First-principles data

MoCoNi$_2$ (Cmcm, no. 63) by r2SCAN+rVV10 -> density of states within about 0.2 eV of the Fermi level 0.830 states/eV per atom
CdSbO3 (R3) by TM -> hole mass (harmonic mean over directions) 2.085 m_e
LiNbO3-type LiTaO$_3$, ruthenium incorporated on the lithium sublattice, 1 in 8 by r2SCAN meta-GGA (remark: doubtful) -> net spin moment of the cell 0.408 μB, largest spin moment on one atom 0.127 μB
SiGe (P21/m), As substituting for Ge (next to 1 Ge and 3 Si), 12.5% As by r2SCAN meta-GGA -> theoretical widest gap near the Fermi level 0.580 eV, theoretical gap between filled and empty levels 0.000 eV; vs measured: Si0.5Ge0.5 (alloy, amorphous): optical gap 1.43 eV (film, hydrogenated a-Si,Ge:H, about 50 at.% Ge, magnetron sputtered, Tauc plot)
Ga7As6Sb (Cm), neutral Sb-on-As antisite (site 5 of 6), 42-atom cell, from the pure elements by DFT (PBEsol) -> formation energy 0.53 eV
rock-salt MgO, tin incorporated on the magnesium sublattice, 1 in 16 by DFT (PBEsol) -> substitution energy 6.06 eV
(010) CaY$_2$Te$_3$ surface (Immm, no. 71), 6.1 Å film by mBEEF (remark: doubtful: it includes the strain energy of another functional's geometry) -> surface energy 0.27 J/m2
alpha-As$_2$Te$_3$ (C2/m, no. 12) by r2SCAN+D3(BJ) -> volume 29.0 Å³/atom; vs measured: volume 28.25 Å³/atom (diffraction)